{"compound": "Al3Sc4", "space_group": "P6/mmm", "method": "DFT (r2SCAN)", "bulk modulus K [GPa]": 76}
{"compound": "TaW", "space_group": "C2/m", "method": "DFT (r2SCAN)", "bulk modulus K [GPa]": 255}
{"compound": "CsSe2Yb", "space_group": "P6_3/mmc", "method": "r2SCAN+rVV10", "bulk modulus K [GPa]": 38, "measured": "bulk modulus = 45.8 GPa (powder, 295 K, synchrotron XRD in a diamond anvil cell)"}
{"compound": "InSbSe", "space_group": "Cm", "method": "r2SCAN+rVV10", "bulk modulus K [GPa]": 34}